{"formula": "tetragonal BaWO₄", "xc": "PBEsol, Reuss's bound at 300 K", "Reuss lower bound on the bulk modulus at T = 300 K from GGA-PBEsol [GPa]": 58.9, "measured": "bulk modulus = 57 GPa (scheelite, powder x-ray diffraction under pressure)"}
{"formula": "Cs₃SnF₅", "sg": "Pm, No. 6", "xc": "PBEsol, Reuss's bound at 300 K", "Reuss lower bound on the bulk modulus at T = 300 K from GGA-PBEsol [GPa]": 13.3}